PBEsol gives ScGaZnO4 (space group R3m) (remark: without LO-TO splitting) a highest phonon wavenumber at q = 0 (without LO–TO splitting) of 647 cm-1.
HSE06 predicts that HfPb₂ (space group P4/nmm, #129) (remark: without LO-TO splitting) has a highest phonon wavenumber at q = 0 (without LO–TO splitting) of 129 cm-1.
r²SCAN+D3(BJ) predicts that MoNb₃S₈ (space group R3m, #160) (under biaxial strain of +3% in the (0001) plane) (remark: without LO-TO splitting) has a highest phonon wavenumber at q = 0 (without LO–TO splitting) of 391 cm-1.
r2SCAN gives Ca₂P₂SSr₂ (space group I4/mmm, #139) (remark: without LO-TO splitting) a highest phonon wavenumber at q = 0 (without LO–TO splitting) of 466 cm-1.
PBEsol predicts that Bi₂CaO₄ (space group C2/m, #12) (remark: without LO-TO splitting) has a highest phonon wavenumber at q = 0 (without LO–TO splitting) of 495 cm-1.
r²SCAN+D3(BJ) predicts that MgAu2F8 (space group C2/m) (-1.5% biaxial strain in the (001) plane) (remark: without LO-TO splitting) has a highest phonon wavenumber at q = 0 (without LO–TO splitting) of 631 cm-1.
PBEsol predicts that AlGa3N4 (space group I-42m) (remark: without LO-TO splitting) has a highest phonon wavenumber at q = 0 (without LO–TO splitting) of 699 cm-1.
rev-vdW-DF2 gives O₂Pd (space group P6₃mc, #186) (remark: without LO-TO splitting) a highest phonon wavenumber at q = 0 (without LO–TO splitting) of 586 cm-1.
PET-OMat-S (machine-learned potential) gives GaV₅ (space group Cmmm, #65) (remark: without LO-TO splitting) a highest phonon wavenumber at q = 0 (without LO–TO splitting) of 312 cm-1.
EAM (force field) predicts that CuAl2-type NiTa₂ (remark: without LO-TO splitting) has a highest phonon wavenumber at q = 0 (without LO–TO splitting) of 301 cm-1.
PBEsol predicts that B₂CPt₂Y (space group I4/mmm, #139) (remark: without LO-TO splitting) has a highest phonon wavenumber at q = 0 (without LO–TO splitting) of 1367 cm-1.
PBEsol predicts that Mg₂OS (space group Cmmm, #65) (remark: without LO-TO splitting) has a highest phonon wavenumber at q = 0 (without LO–TO splitting) of 535 cm-1.
PBEsol predicts that Sr2P2O2S3 (space group C2/m) (remark: without LO-TO splitting) has a highest phonon wavenumber at q = 0 (without LO–TO splitting) of 894 cm-1.
r2SCAN predicts that LiTi (space group P4/nmm, #129) (remark: without LO-TO splitting) has a highest phonon wavenumber at q = 0 (without LO–TO splitting) of 335 cm-1.
PBEsol gives LaPd2GeSi (space group I4mm) (remark: without LO-TO splitting) a highest phonon wavenumber at q = 0 (without LO–TO splitting) of 326 cm-1.
r²SCAN+D3(BJ) predicts that Br₂ClSi (space group C2/m, #12) (remark: without LO-TO splitting) has a highest phonon wavenumber at q = 0 (without LO–TO splitting) of 589 cm-1.
r2SCAN gives hexagonal SeZn (+1% strain applied along the [112̄0] axis) (remark: without LO-TO splitting) a highest phonon wavenumber at q = 0 (without LO–TO splitting) of 213 cm-1. In the lab, unstrained SeZn (zinc blende, F-43m) shows a highest zone-centre phonon of 205 cm⁻¹ (powder, 300 K, Raman scattering).
PET-OMAD-S (machine-learned potential) gives C₂In₄SSe (space group I4̄, #82) (remark: without LO-TO splitting) a highest phonon wavenumber at q = 0 (without LO–TO splitting) of 617 cm-1.
r2SCAN predicts that LiRhS2 (space group P-3m1) (+3% shear strain between [0001] and [1-100]) (remark: without LO-TO splitting) has a highest phonon wavenumber at q = 0 (without LO–TO splitting) of 327 cm-1.
HISS predicts that C₂NbV (space group P6̄m2, #187) (remark: without LO-TO splitting) has a highest phonon wavenumber at q = 0 (without LO–TO splitting) of 802 cm-1.
r2SCAN predicts that As₂PSc₆Se₃ (space group C2/m, #12) (+2.4% strain applied along the [100] axis) (remark: without LO-TO splitting) has a highest phonon wavenumber at q = 0 (without LO–TO splitting) of 301 cm-1.
PBEsol predicts that PbSe₄Sn₂Zn (space group C2/m, #12) (remark: without LO-TO splitting) has a highest phonon wavenumber at q = 0 (without LO–TO splitting) of 163 cm-1.
MACE-MPA-0 (machine-learned potential) predicts that AlGa₃N₃Sb (space group Amm2, #38) (remark: without LO-TO splitting) has a highest phonon wavenumber at q = 0 (without LO–TO splitting) of 424 cm-1.
r²SCAN+D3(BJ)-ATM gives elpasolite AgBiCl₆Cs₂ (under biaxial strain of -1.6% in the (001) plane) (remark: without LO-TO splitting) a highest phonon wavenumber at q = 0 (without LO–TO splitting) of 293 cm-1. As measured, unstrained AgBiCl6Cs2 (Fm-3m) has a highest zone-centre phonon of 280 cm⁻¹ (single crystal, Raman spectroscopy at 532 nm).